With LDA, we obtain for WHfSe4 (P-6m2, No. 187) a density of states within about 0.2 eV of the Fermi level of 0.180 states/eV per atom.
With LDA, we obtain for Bi2MnFeO6 (R3, No. 146) (+2% biaxial strain in the (0001) plane) a density of states within about 0.2 eV of the Fermi level of 0.416 states/eV per atom, a spin polarisation near the Fermi level of -97.22 % and a largest spin moment on one atom of 3.497 μB.
With LDA, we obtain for FePt4Ni3 (P4mm, No. 99) a density of states within about 0.2 eV of the Fermi level of 1.281 states/eV per atom, a spin polarisation near the Fermi level of -36.22 % and a largest spin moment on one atom of 2.913 μB.
Calculations on NiMn (R-3m) (+3% biaxial strain in the (0001) plane) with r²SCAN yield a density of states within about 0.2 eV of the Fermi level of 1.599 states/eV per atom and a mean Fermi velocity of 2.836 10⁵ m/s.
With RPBE, we obtain for Li2AlGa2As (P3m1) (+1.5% biaxial strain in the (10-10) plane) a density of states within about 0.2 eV of the Fermi level of 0.195 states/eV per atom.
With GGA-PBE, we obtain for Nb3VCN3 (Pmm2, No. 25) (-2% uniaxial strain along [010]) a density of states within about 0.2 eV of the Fermi level of 0.535 states/eV per atom, an energy relative to the unstrained cell of 8.075 meV/atom and a uniaxial stress, positive in tension of -12.61 GPa.
Calculations on L10 FeNi (-1% biaxial strain in the (001) plane) with r²SCAN yield a density of states within about 0.2 eV of the Fermi level of 0.545 states/eV per atom, a mean Fermi velocity of 5.581 10⁵ m/s, a spin polarisation near the Fermi level of -49.47 % and a largest spin moment on one atom of 2.815 μB. When unstrained FeNi (alloy, Fm-3m) is measured, the ordered moment is 2.6 μB (for Fe, neutron diffuse scattering).
With GGA-PBE, we obtain for Mg2AgGe (F-43m) a density of states within about 0.2 eV of the Fermi level of 0.486 states/eV per atom and a mean Fermi velocity of 8.361 10⁵ m/s.
With PBEsol+D3(BJ), we obtain for Cd3ZnO4 (P-6m2, No. 187) (remark: doubtful) a density of states within about 0.2 eV of the Fermi level of 0.035 states/eV per atom.
Calculations on Cs (Im-3m) with r²SCAN yield a density of states within about 0.2 eV of the Fermi level of 1.178 states/eV per atom and a mean Fermi velocity of 5.826 10⁵ m/s.
Calculations on AgCuIn4 (I422, No. 97) with GGA-PBEsol yield a density of states within about 0.2 eV of the Fermi level of 0.386 states/eV per atom.
With revPBE, we obtain for Ba2Mn3As2O2 (I-4m2) (-2% uniaxial strain along [110]) a density of states within about 0.2 eV of the Fermi level of 0.352 states/eV per atom and a largest spin moment on one atom of 3.933 μB.
With LDA, we obtain for Fe3SO6 (R3) a density of states within about 0.2 eV of the Fermi level of 0.749 states/eV per atom, a spin polarisation near the Fermi level of -75.57 % and a largest spin moment on one atom of 3.199 μB.
With r²SCAN+SOC, we obtain for TiGeSi (Fdd2, No. 43) a density of states within about 0.2 eV of the Fermi level of 0.345 states/eV per atom.
With GGA-PBE, we obtain for AuFe (R-3m, No. 166) a density of states within about 0.2 eV of the Fermi level of 0.944 states/eV per atom, a mean Fermi velocity of 3.671 10⁵ m/s, a spin polarisation near the Fermi level of -69.77 % and a largest spin moment on one atom of 2.885 μB. Experimentally, AuFe (P4/mmm) has an ordered moment of 2.5 μB (film, for Fe).
Calculations on ReSSe (P6_3mc, No. 186) (at 1 GPa) with PBE+D3(BJ) (remark: doubtful: the k-mesh, or the interpolation on it, may be too coarse) yield a density of states within about 0.2 eV of the Fermi level of 0.706 states/eV per atom.